DFT results

Cl6IP (P-421m), at a pressure of 2 GPa by rev-vdW-DF2 -> spectral reflectance at 589 nm 18.62 %, refractive index n (λ = 589 nm) 2.518, optical constant k at λ = 589 nm 0.024, refractive index n (λ = 193 nm) 1.941, optical constant k at λ = 193 nm 0.814
Al2GaIr2PdTi3 (Amm2) by r2SCAN -> spectral reflectance at 589 nm 54.29 %, refractive index n (λ = 589 nm) 3.592, optical constant k at λ = 589 nm 3.216, refractive index n (λ = 193 nm) 1.378, optical constant k at λ = 193 nm 2.238
Au2Ni (Cmmm), Amm2 ordering by PBEsol (remark: doubtful: it relaxed to a cell whose proportions differ from the given one's by over 8%) -> spectral reflectance at 589 nm 60.53 %, refractive index n (λ = 589 nm) 2.734, optical constant k at λ = 589 nm 3.710, refractive index n (λ = 193 nm) 1.507, optical constant k at λ = 193 nm 1.598
ordered Cd0.5Zn0.5Se (Amm2) by PBEsol -> spectral reflectance at 589 nm 33.89 %, refractive index n (λ = 589 nm) 3.711, optical constant k at λ = 589 nm 0.509, refractive index n (λ = 193 nm) 1.767, optical constant k at λ = 193 nm 2.335
BaCu3O4 (Pm-3n) by LAK -> spectral reflectance at 589 nm 22.40 %, refractive index n (λ = 589 nm) 1.933, optical constant k at λ = 589 nm 1.167, refractive index n (λ = 193 nm) 1.478, optical constant k at λ = 193 nm 0.890
B4Mo3Pt (Pmmm) by PBEsol -> spectral reflectance at 589 nm 59.09 %, refractive index n (λ = 589 nm) 3.094, refractive index n (λ = 193 nm) 1.989
InLu2Ni4Si3 (P-4m2) by TASK -> spectral reflectance at 589 nm 46.19 %, refractive index n (λ = 589 nm) 1.952, refractive index n (λ = 193 nm) 1.951, optical constant k at λ = 193 nm 1.858
RuTa (P4/mmm), ε_biax = +1% in the (100) plane by WC -> spectral reflectance at 589 nm 53.46 %, refractive index n (λ = 589 nm) 4.406, optical constant k at λ = 589 nm 2.940, refractive index n (λ = 193 nm) 1.154, optical constant k at λ = 193 nm 3.100
AlFe4Si3 (P4/mmm), (100) biaxial strain, ε∥ = -2.4%, ε⊥ = 0 by r2SCAN -> spectral reflectance at 589 nm 43.59 %, refractive index n (λ = 589 nm) 3.868, optical constant k at λ = 589 nm 1.931, refractive index n (λ = 193 nm) 3.297, optical constant k at λ = 193 nm 1.308
Pd3Pt3W2 (C222) by MGGAC -> spectral reflectance at 589 nm 57.50 %, refractive index n (λ = 589 nm) 4.625, optical constant k at λ = 589 nm 3.448, refractive index n (λ = 193 nm) 0.993, optical constant k at λ = 193 nm 2.091
GaMgPt (P-62m) by PBEsol -> spectral reflectance at 589 nm 75.18 %, refractive index n (λ = 589 nm) 1.878, optical constant k at λ = 589 nm 4.689, refractive index n (λ = 193 nm) 1.007, optical constant k at λ = 193 nm 1.605
AuBiCa (P63mc) by LAK -> spectral reflectance at 589 nm 53.63 %, refractive index n (λ = 589 nm) 4.179, optical constant k at λ = 589 nm 3.038, refractive index n (λ = 193 nm) 1.020, optical constant k at λ = 193 nm 2.020
Hg2Cd6S7Se (P3m1) by r2SCAN0 -> spectral reflectance at 589 nm 17.82 %, refractive index n (λ = 589 nm) 2.461, optical constant k at λ = 589 nm 0.004, refractive index n (λ = 193 nm) 2.388, optical constant k at λ = 193 nm 1.253
tetragonal perovskite strontium stannate, uniaxially strained by -3.6% along [110] by HSE06 -> spectral reflectance at 589 nm 9.422 %, refractive index n (λ = 589 nm) 1.886, optical constant k at λ = 589 nm 0.000, refractive index n (λ = 193 nm) 2.099, optical constant k at λ = 193 nm 0.234
ordered NaCdGe0.5Sn0.5 (P-6m2) by PBEsol -> spectral reflectance at 589 nm 54.91 %, refractive index n (λ = 589 nm) 3.511, optical constant k at λ = 589 nm 3.286, refractive index n (λ = 193 nm) 0.473, optical constant k at λ = 193 nm 1.641
C5GePb5Sn (Pmm2) by r2SCAN -> spectral reflectance at 589 nm 36.95 %, optical constant k at λ = 589 nm 1.558, refractive index n (λ = 193 nm) 1.631, optical constant k at λ = 193 nm 2.132
Ru2BiO6 (P-31m) by LAK -> spectral reflectance at 589 nm 15.38 %, refractive index n (λ = 589 nm) 2.038, optical constant k at λ = 589 nm 0.635, refractive index n (λ = 193 nm) 2.349, optical constant k at λ = 193 nm 1.691
ordered CdSe0.5Te0.5 (Pmmn) by OFR2 -> spectral reflectance at 589 nm 37.10 %, refractive index n (λ = 589 nm) 4.028, optical constant k at λ = 589 nm 0.580, refractive index n (λ = 193 nm) 1.097, optical constant k at λ = 193 nm 1.639
In4IrSc5 (P4/mmm), (001) biaxial strain, ε∥ = +1%, ε⊥ = 0 by PBEsol -> spectral reflectance at 589 nm 54.33 %, refractive index n (λ = 589 nm) 3.100, optical constant k at λ = 589 nm 3.216, refractive index n (λ = 193 nm) 0.780, optical constant k at λ = 193 nm 2.226
CdP2Pb (P-4m2) by LDA -> spectral reflectance at 589 nm 34.39 %, refractive index n (λ = 589 nm) 3.268, optical constant k at λ = 589 nm 1.306, refractive index n (λ = 193 nm) 1.054, optical constant k at λ = 193 nm 2.291
BaO6RuSb (P312) by PBEsol -> spectral reflectance at 589 nm 24.11 %, refractive index n (λ = 589 nm) 2.834, optical constant k at λ = 589 nm 0.487, refractive index n (λ = 193 nm) 1.793, optical constant k at λ = 193 nm 1.362
InN2Ti6Tl (P4/mmm) by vdW-DF2 -> spectral reflectance at 589 nm 59.70 %, refractive index n (λ = 589 nm) 3.565, optical constant k at λ = 589 nm 3.814, refractive index n (λ = 193 nm) 0.873, optical constant k at λ = 193 nm 1.875
cubic spinel germanium nitride, ε_biax = -2.4% in the (110) plane by HSE06+BSE -> spectral reflectance at 589 nm 18.70 %, refractive index n (λ = 589 nm) 2.523; vs experimental value: unstrained Ge3N4 (Fd-3m): refractive index 2.4 (Brillouin scattering combined with laser ultrasonics)
MnZn12 (Im-3) by r2SCAN -> spectral reflectance at 589 nm 80.15 %, refractive index n (λ = 589 nm) 2.188, optical constant k at λ = 589 nm 5.825, refractive index n (λ = 193 nm) 0.345, optical constant k at λ = 193 nm 1.814
ordered PbS0.4Se0.2Te0.4 (I4mm) by LAK -> spectral reflectance at 589 nm 43.96 %, refractive index n (λ = 589 nm) 4.646, optical constant k at λ = 589 nm 1.133, refractive index n (λ = 193 nm) 0.899, optical constant k at λ = 193 nm 1.659
3R-niobium disulfide, at a pressure of 2 GPa by rev-vdW-DF2 -> spectral reflectance at 589 nm 29.81 %, refractive index n (λ = 589 nm) 3.382, optical constant k at λ = 589 nm 0.266, refractive index n (λ = 193 nm) 1.729, optical constant k at λ = 193 nm 2.329
In5LuRh (P4/mmm), fixed ScRhIn5 cell by r2SCAN -> spectral reflectance at 589 nm 58.91 %, refractive index n (λ = 589 nm) 3.321, optical constant k at λ = 589 nm 3.696, refractive index n (λ = 193 nm) 1.236, optical constant k at λ = 193 nm 2.138
Ca3In3O14Sn2V (P321) by PBEsol -> spectral reflectance at 589 nm 18.13 %, refractive index n (λ = 193 nm) 1.751, optical constant k at λ = 193 nm 0.730, strong-absorption onset (α = 10 μm⁻¹) 2.555 eV
Ni7W (P-6m2) by MS-B86bl -> spectral reflectance at 589 nm 64.24 %, refractive index n (λ = 589 nm) 3.970, optical constant k at λ = 589 nm 4.439, refractive index n (λ = 193 nm) 1.191, optical constant k at λ = 193 nm 1.762
CsCl-type InPd, ε_biax = +3.6% in the (110) plane by r2SCAN -> spectral reflectance at 589 nm 51.03 %, refractive index n (λ = 589 nm) 1.831, optical constant k at λ = 589 nm 2.635, refractive index n (λ = 193 nm) 1.413, optical constant k at λ = 193 nm 2.135
Ca3NiMnO6 (R-3c), -1.2% biaxial strain in the (11-20) plane by HSE06 (remark: not the ground state) -> spectral reflectance at 589 nm 12.15 %, refractive index n (λ = 589 nm) 2.071, optical constant k at λ = 589 nm 0.000, refractive index n (λ = 193 nm) 2.150, optical constant k at λ = 193 nm 0.816
CuAlTe2 (R3m) by PBEsol -> spectral reflectance at 589 nm 32.83 %, refractive index n (λ = 589 nm) 3.559, optical constant k at λ = 589 nm 0.638, refractive index n (λ = 193 nm) 1.326, optical constant k at λ = 193 nm 2.122; vs experimental value: CuAlTe2 (chalcopyrite, I-42d): refractive index 3.3